{"compound": "monoclinic HfZrS6", "space_group": "Pm, no. 6", "system": "carriers: electrons", "method": "derived from a calculation of masses (PBEsol's bands fitted to HSE06's, without spin-orbit coupling)", "limited conduction-band DOS effective mass from HSE06 [m0]": 0.62}
{"compound": "BaSrBr4", "space_group": "Pmc21", "method": "r²SCAN+rVV10", "remark": "without LO-TO splitting", "highest Γ-point phonon frequency [cm^-1]": 149}
{"compound": "ZrO2", "space_group": "P42/nmc", "method": "DFT-r2SCAN", "enthalpy of formation [eV per atom]": -3.72, "experiment": "ZrO2 (monoclinic, P21/c): formation enthalpy = -261.5 kcal/mol, or -3.78 eV/atom (298 K)"}
{"compound": "BaCu2Zn3", "space_group": "P6/mmm", "method": "DFT-r2SCAN", "α_sol (flat surface) [%]": 28, "−ε_1/ε_2 at 633 nm": 0.78, "reflectivity R(λ = 633 nm) [%]": 68, "daylight transmittance at a film thickness of 10 nm [%]": 30}
{"compound": "L12 Ni3Sn", "space_group": "Pm-3m, no. 221", "method": "DFT-PBE", "atomic volume [Å3/atom]": 13.0, "experiment": "volume = 13.03 Å³/atom (diffraction)"}
{"compound": "orthorhombic Ba2BiSb2", "space_group": "Immm, no. 71", "method": "DFT-r2SCAN", "atomic volume [Å3/atom]": 37.3, "experiment": "volume = 36.55 Å³/atom (293 K, diffraction)"}
{"compound": "sulvanite-type copper niobium selenide", "method": "DD-r²SCANH with spin-orbit coupling", "excess of the smallest direct bandgap over the fundamental bandgap at the DD-r2SCANH level [eV]": 0.54}
{"compound": "K2NaBi", "space_group": "Fm-3m", "method": "DFT-HSE06", "calculated E_g (direct) [eV]": 0.27}
{"compound": "rock salt silver bromide", "method": "HSE06+D3", "calculated band-gap energy [eV]": 2.02, "experiment": "band gap = 2.5 eV (powder, UV-vis diffuse reflectance)"}
{"compound": "hexagonal CeIrSb", "space_group": "P63mc, no. 186", "method": "DFT-r2SCAN", "calculated band-gap energy [eV]": 0.00}
{"compound": "monoclinic Rb2PbGeBr6", "space_group": "Pc, no. 7", "method": "DFT-PBE", "magnetization M [μB/atom]": 0.00}
{"compound": "tetragonal RbPtTl4Te2", "space_group": "P4/mmm, no. 123", "system": "element: Rb", "method": "PET-MAD, harmonic (on a structure that the potential relaxed and DFT didn't)", "lowest Γ-point optical phonon frequency from a machine-learned potential (negative if imaginary) [cm^-1]": 26, "maximum phonon frequency at Γ from a machine-learned interatomic potential (no NAC) [cm^-1]": 128, "minimum phonon frequency over cell-doubling q-points with a machine-learned interatomic potential (negative values denote imaginary frequencies) [cm^-1]": 9, "wavenumber of the largest imaginary mode from a machine-learned force field (written as negative, 0 if absent) [cm^-1]": 0, "phonon ω_max (MLIP) [cm^-1]": 128, "MLIP-predicted mean phonon wavenumber [cm^-1]": 68}